DFT results

PdAgAuSe (space group Amm2), 1/1 superlattice by PBEsol → density of electronic states g(E) within roughly 0.4 eV on either side of the Fermi level 0.303 states/eV per atom
Ni3Bi (space group Pm-3m) by PBEsol → heat of formation 0.1 eV per atom
WPt2Co (space group Cmcm) by SevenNet-l3i5 (machine-learned potential) → Debye temperature derived from elastic moduli 230.0 K
Sc2Zr3Ti3P4 (space group Pmn2_1), 2/2 superlattice by OFR2 (remark: doubtful: it includes the strain energy of another functional's geometry) → heat of formation -1.1 eV per atom
indium metal (space group R-3m) by PBEsol → atomic volume 26 Å³ per atom; vs experiment: In (I4/mmm): volume = 26.02 Å³/atom (diffraction)
anatase-type zirconium oxide by PBEsol → polycrystalline shear modulus in the Voigt-Reuss-Hill approximation 36.84 GPa, isotropic Young's modulus in the Voigt–Reuss–Hill (VRH) scheme 103.6 GPa, elastic modulus C11 332.6 GPa, elastic modulus C12 108.2 GPa, elastic modulus C13 143.3 GPa, elastic modulus C33 219.2 GPa; vs experiment: ZrO2 (baddeleyite, P21/c): shear modulus = 97 GPa; ZrO2 (phase not stated): Young's modulus = 200 GPa (structural ceramic)
CsAuSeS (space group Pmc2_1), 2/2 superlattice by PBEsol → CBM effective mass 0.56 m_0
ZrTiSi (space group P4/nmm), 1/1 superlattice by r²SCAN → heat of formation -0.5 eV per atom
Ta2V2GeSi (space group P4mm) by r²SCAN → density of electronic states g(E) within roughly 0.4 eV on either side of the Fermi level 0.524 states/eV per atom
CsRbBr2Cl4 (space group R-3m), 1/1 superlattice by PBEsol+D3 → heat of formation -1.4 eV per atom
Ta4W2TiAl (space group P4/mmm), 1/1 superlattice by PET-OMat-S (machine-learned potential) → heat of formation -0.1 eV per atom
Co2ZrGe2 (space group I4/mmm) by AM05 (remark: doubtful: it includes the strain energy of another functional's geometry) → heat of formation -0.6 eV per atom
FrKAgAuTe2 (space group P3m1), 1/1 superlattice by HSEsol → atomic volume 33 Å³ per atom
SrYLuH8 (space group Pmm2), 2/2 superlattice by r²SCAN → atomic volume 14 Å³ per atom
InCu (space group P6_3/mmc) by HSE06 → calculated band-gap energy 0.0 eV
Ta3Ru (space group Cmcm) by r²SCAN → calculated band-gap energy 0.0 eV
SrNiSnGe2 (space group I4mm) by PET-OMat-S (machine-learned potential) → polycrystalline shear modulus in the Voigt-Reuss-Hill approximation 29.05 GPa, isotropic Young's modulus in the Voigt–Reuss–Hill (VRH) scheme 76.05 GPa, elastic modulus C11 98.52 GPa, elastic modulus C12 53.90 GPa, elastic modulus C13 45.11 GPa, elastic modulus C33 111.5 GPa
trititanium aluminide (space group P6_3/mmc) by HSE06 → heat of formation -0.3 eV per atom; vs experiment: formation enthalpy = -100 kJ/mol, or -0.26 eV/atom
IrSnSe (space group P2_1/c) by r²SCAN+SOC → atomic volume 20 Å³ per atom
K2Al2SeS3 (space group Cm) by PET-OMAD-S+D3(BJ) (machine-learned potential) → bulk modulus B0 59 GPa
Li2Lu2Pd2SiGe (space group P3m1), 3/3 superlattice by r²SCAN → CBM effective mass 0.34 m_0
WSTe, freestanding sheet, 2L, parallel, top-layer S over bottom-layer Te by r²SCAN+D3(BJ) (remark: doubtful: the gap is so narrow that the bands may be crossed or inverted) → calculated minimum vertical band gap 0.377 eV
half-Heusler YbPdSb by SevenNet-l3i5 (machine-learned potential) → heat of formation -0.9 eV per atom
Mn3Fe3Co2 (space group P21/m), 2 + 2 superlattice by PET-OMat-S (machine-learned potential) → heat of formation 0.0 eV per atom